WTe2, 2D form, parallel-stacked bilayer with Te in the hollow position | HSE06 (remark: doubtful) | electron affinity: 3.41 eV
Cu (space group Fm-3m) | PBE | volume: 12.0 Å³/atom; vs experiment: volume 11.81 Å³/atom (diffraction)